Computed values

r²SCAN gives NaClF<sub>5</sub> in Cmcm, orthorhombic a cell volume per atom of 14.7 Å³/atom. r²SCAN predicts that intermetallic Pd<sub>4</sub>Cu<sub>2</sub>Au<sub>3</sub> in C2/m, monoclinic has a cell volume per atom of 15.1 Å³/atom. r²SCAN predicts that intermetallic SrY<sub>3</sub>Ru in Pmma, orthorhombic has a cell volume per atom of 32.7 Å³/atom. r2SCAN+U+rVV10 predicts that cesium vanadium chloride (Cs<sub>2</sub>VCl<sub>6</sub>) in I4/mmm, tetragonal has a cell volume per atom of 28.7 Å³/atom. r2SCAN+rVV10 gives cesium lead protactinium sulfide (CsPbPaS<sub>4</sub>) in Imma, orthorhombic a cell volume per atom of 31.6 Å³/atom. r²SCAN predicts that lanthanum protactinium vanadium oxide (LaPaV<sub>2</sub>O<sub>8</sub>) in I-4, tetragonal has a cell volume per atom of 12.8 Å³/atom. r²SCAN predicts that WFe2B4 in Immm has a cell volume per atom of 8.4 Å³/atom. r²SCAN gives Sr<sub>2</sub>GaSbS<sub>5</sub> in Cmc2<sub>1</sub>, orthorhombic a cell volume per atom of 24.2 Å³/atom. r²SCAN gives intermetallic MgCu<sub>4</sub>Al<sub>3</sub> in P4/mmm, tetragonal a cell volume per atom of 13.3 Å³/atom. r2SCAN+rVV10 predicts that KYMgS3 in P21/m has a cell volume per atom of 26.6 Å³/atom. r²SCAN predicts that Y5Bi in Cmmm has a cell volume per atom of 31.1 Å³/atom. r²SCAN predicts that lithium hafnium tin sulfide (LiHfSnS<sub>4</sub>) in Imma, orthorhombic has a cell volume per atom of 22.2 Å³/atom. r²SCAN predicts that intermetallic Ni<sub>3</sub>Cu<sub>3</sub>Al<sub>2</sub> in Pmmm, orthorhombic has a cell volume per atom of 11.4 Å³/atom. r2SCAN+rVV10 predicts that C8H24AlGe2P in P-1 has a cell volume per atom of 9.9 Å³/atom. r²SCAN gives intermetallic TiNb<sub>6</sub>Rh in Cmmm, orthorhombic a cell volume per atom of 17.2 Å³/atom. r2SCAN+rVV10 predicts that C7H16ClN3SSn in P-1 has a cell volume per atom of 10.2 Å³/atom. r2SCAN+rVV10 predicts that Rb₃Sr₂USe₆ in #12 has a cell volume per atom of 32.8 Å³/atom. r2SCAN+rVV10 predicts that CsPdSe in C2/m has a cell volume per atom of 31.2 Å³/atom. r²SCAN predicts that NaB<sub>13</sub>C<sub>2</sub> in Imma, orthorhombic has a cell volume per atom of 7.8 Å³/atom. r²SCAN predicts that ReRh2Pt2 in I4/mmm has a cell volume per atom of 14.5 Å³/atom. In experiments on Zn3P2H8O12 (Pnma), the volume is 9.72 Å³/atom (diffraction). r²SCAN predicts that Zn3(PO4)2·4H2O in P-1 has a cell volume per atom of 9.2 Å³/atom. r²SCAN gives Ca2RuOsO6 in P21/m a cell volume per atom of 11.5 Å³/atom. r2SCAN+U predicts that Cr<sub>3</sub>W(PO<sub>4</sub>)<sub>6</sub> in P1, triclinic has a cell volume per atom of 12.6 Å³/atom. r²SCAN gives strontium hafnium titanium oxide (Sr<sub>4</sub>HfTi<sub>3</sub>O<sub>12</sub>) in Cmmm, orthorhombic a cell volume per atom of 12.5 Å³/atom. r²SCAN predicts that Ba4Au in Pm-3m has a cell volume per atom of 56.7 Å³/atom. r2SCAN+rVV10 predicts that radium zirconium sulfide (Ra<sub>3</sub>Zr<sub>2</sub>S<sub>7</sub>) in I4/mmm, tetragonal has a cell volume per atom of 27.5 Å³/atom. r²SCAN gives intermetallic Sc<sub>2</sub>RhIn<sub>8</sub> in P4/mmm, tetragonal a cell volume per atom of 22.1 Å³/atom. r²SCAN predicts that niobium tungsten sulfide (Nb<sub>3</sub>WS<sub>6</sub>) in P6<sub>3</sub>22, hexagonal has a cell volume per atom of 17.8 Å³/atom. r2SCAN+U predicts that CaCmV<sub>2</sub>O<sub>6</sub> in Pc, monoclinic has a cell volume per atom of 11.2 Å³/atom. r²SCAN predicts that intermetallic Ti<sub>4</sub>CuAu<sub>3</sub> in P4mm, tetragonal has a cell volume per atom of 16.2 Å³/atom. r²SCAN predicts that ZrMn4Ni15 in P4/mmm has a cell volume per atom of 11.5 Å³/atom. r²SCAN predicts that intermetallic ZrMn in Fd-3m, cubic has a cell volume per atom of 18.6 Å³/atom.